Formula, Symmetry, Case, Functional, Theoretical smallest direct gap [eV], measured
BN, Fmm2, "sheet, 1 layer", HSE06@PBE, 6.136, "BN (hexagonal (layered), P63/mmc): smallest direct gap = 6.42 eV (film, 300 K, photocurrent excitation spectroscopy)"